DFT results

According to PBE, alpha-germanium telluride (remark: without LO-TO splitting) has a maximum zone-center phonon frequency (no LO-TO splitting) of 135 cm-1. Experiment gives it a highest zone-centre phonon of 122 cm⁻¹ (rhombohedral, A1 mode, Raman).
At the PET-OMat-S (machine-learned potential) level, zirconia (ZrO2) in P42/nmc, tetragonal (+1% uniaxial deformation along [110], cell otherwise fixed) (remark: without LO-TO splitting) shows a maximum zone-center phonon frequency (no LO-TO splitting) of 610 cm-1. As measured, unstrained ZrO2 (tetragonal, P42/nmc) has a highest zone-centre phonon of 648 cm⁻¹ (powder, Raman spectroscopy).
According to rVV10, VNbS4 in P-6m2 (remark: without LO-TO splitting) has a maximum zone-center phonon frequency (no LO-TO splitting) of 391 cm-1.
According to PBE, tetragonal hafnium oxide (+3% uniaxial deformation along [100], cell otherwise fixed) (remark: without LO-TO splitting) has a maximum zone-center phonon frequency (no LO-TO splitting) of 621 cm-1. When unstrained HfO2 (P21/c) is measured, the highest zone-centre phonon is 773 cm⁻¹ (Raman scattering).
At the MACE-MPA-0 (machine-learned potential) level, KLiNb2Se6 in R32, rhombohedral (remark: without LO-TO splitting) shows a maximum zone-center phonon frequency (no LO-TO splitting) of 238 cm-1.
According to LDA, an isolated sheet of HfSSe (remark: without LO-TO splitting) has a maximum zone-center phonon frequency (no LO-TO splitting) of 313 cm-1.
At the MACE-MPA-0 (machine-learned potential) level, CoAgAl2 in P4/mmm (remark: not the ground state; without LO-TO splitting) shows a maximum zone-center phonon frequency (no LO-TO splitting) of 345 cm-1.
According to PET-MAD-S 1.6 (machine-learned potential), AlAuCl6Na2 in P4/mmm, tetragonal (remark: without LO-TO splitting) has a maximum zone-center phonon frequency (no LO-TO splitting) of 483 cm-1.
According to revPBE, an isolated sheet of molybdenum diselenide (MoSe2) (remark: without LO-TO splitting) has a maximum zone-center phonon frequency (no LO-TO splitting) of 331 cm-1.
According to MACE-MPA-0 (machine-learned potential), In3GaAl2N6 in Cm (remark: without LO-TO splitting) has a maximum zone-center phonon frequency (no LO-TO splitting) of 698 cm-1.
At the PBEsol level, LiSbO3 in R-3 (remark: without LO-TO splitting) shows a maximum zone-center phonon frequency (no LO-TO splitting) of 640 cm-1.
According to MACE-MPA-0+D3(BJ) (machine-learned potential), BiPTe2 in P3m1, trigonal (remark: without LO-TO splitting) has a maximum zone-center phonon frequency (no LO-TO splitting) of 228 cm-1.